| formula | space group | case | method | remark | average volume per atom [Å³/atom] | experimental value |
|---|---|---|---|---|---|---|
| HfNb$_3$Mo$_2$N$_6$ | No. 156 | - | BEEF-vdW | - | 10.7 | - |
| HfTiRuPtSb2 | Cc | +0.8% uniaxial strain along [010] | PBEsol | - | 19.9 | - |
| CaPtGe | No. 194 | - | GAM | doubtful: it relaxed to a cell whose proportions differ from the given one's by over 8% | 21.6 | CaPtGe (Pnma): volume = 19.59 Å³/atom (diffraction) |
| MgAg$_2$SiS$_4$ | No. 121 | at a pressure of 1 GPa | LDA | - | 20.2 | - |